First-principles data

Task: estimate the PET-OMat-S (machine-learned potential) result for fluorite-type niobium dihydride.
Answer: volume 8.0 Å³/atom
Measurements on it find a volume of 7.92 Å³/atom (diffraction).

Task: estimate the MACE-MPA-0 (machine-learned potential) result for HfMoWC2 in R3m.
Answer: volume 12.5 Å³/atom

Q: What does PBEsol give for AlBAs2 in R3m?
A: The volume is 18.2 Å³/atom.

Q: What does PET-MAD-S 1.6 (machine-learned potential) give for layered lithium niobite?
A: The volume is 9.6 Å³/atom.
Experiment gives LiNbO2 (P63/mmc) a volume of 9.66 Å³/atom (diffraction).

Task: estimate the r2SCAN result for MoP in P-6m2 (remark: without LO-TO splitting).
Answer: maximum zone-center phonon frequency (no LO-TO splitting) 410 cm^-1
Experiment gives MoP (P-6m2) a highest zone-centre phonon of 409 cm⁻¹ (single crystal, Raman at room temperature).

Q: What does revTPSS give for body-centered cubic sodium?
A: The electronic density of states near the Fermi level (within about 0.2 eV) is 0.461 states/eV per atom and the average electron speed at the Fermi level is 10.58 10⁵ m/s.

Task: estimate the PBEsol result for Bi₂Mg₂Ba in P3̄m1, No. 164.
Answer: unit-cell edge length a 4.852 Å, c lattice constant 8.167 Å, density 6.023 g cm⁻³ and average nearest-neighbor distance ⟨dNN⟩ 3.069 Å
Experimentally, it has a = 4.86, c = 8.22 Å (diffraction) and a density of 5.95 g/cm³ (Al2CaSi2 type, X-ray density).

Q: What does PBEsol give for pyrite-type copper diselenide?
A: The electronic density of states near the Fermi level (within about 0.4 eV) is 0.545 states/eV per atom, the G_VRH is 30.96 GPa, the E_VRH is 82.19 GPa, the single-crystal elastic constant C11 is 115.4 GPa, the single-crystal elastic constant C12 is 61.23 GPa and the single-crystal elastic constant C44 is 33.86 GPa.